Simulation summary

Co3O6Te (R3, #146)
functional: r2SCAN
remark: not the ground state
largest atomic spin magnetic moment: 2.551 Bohr magnetons
experiment: ordered moment 2.87 μB (for Co, 1.5 K, neutron powder diffraction)

potassium calcium zinc fluoride (K2CaZnF6) (P4/mmm, #123)
functional: LDA
theoretical bandgap: 4.46 eV

Ge4Pb2SiSn (Amm2, #38), +1.5% biaxial strain in the (010) plane, other dimensions held
functional: PBE
remark: doubtful: the average over energy may be far from the value at the Fermi level itself, and can even change the other way
density of electronic states g(E) within roughly 0.2 eV on either side of the Fermi level: 0.141 states/eV per atom

2H-Se2W, +2.4% biaxial strain in the (0001) plane, other dimensions held
functional: PET-OMAD-S+D3(BJ) (machine-learned potential)
E(ε) − E(0): 17.47 meV atom⁻¹
average in-plane normal stress (+ tensile, − compressive): 5.868 GPa